Within DFT (r2SCAN), monoclinic In$_4$PO$_4$I (C2/m) (+2% uniaxial strain along [100]) is found to have a volume of 19.1 Å³ per atom.

monoclinic ordered AgInSe$_{0.5}$Te$_{1.5}$ (Pm) (Pm order with 50% unlike pairs) was studied in DFT-PBEsol, where its volume equals 31.6 Å³ per atom.

monoclinic ordered Ta$_{1.5}$Nb$_{0.5}$O$_5$ (Cm) (-0.75% biaxial strain in the (100) plane) was studied in DFT-PBEsol, where its volume equals 13.7 Å³ per atom.

Measurements on TiPbO3 (P4mm) find a volume of 12.66 Å³/atom (90 K, diffraction). Within PET-MAD-S 1.6 (machine-learned potential), cubic perovskite TiPbO$_3$ is found to have a volume of 12.2 Å³ per atom.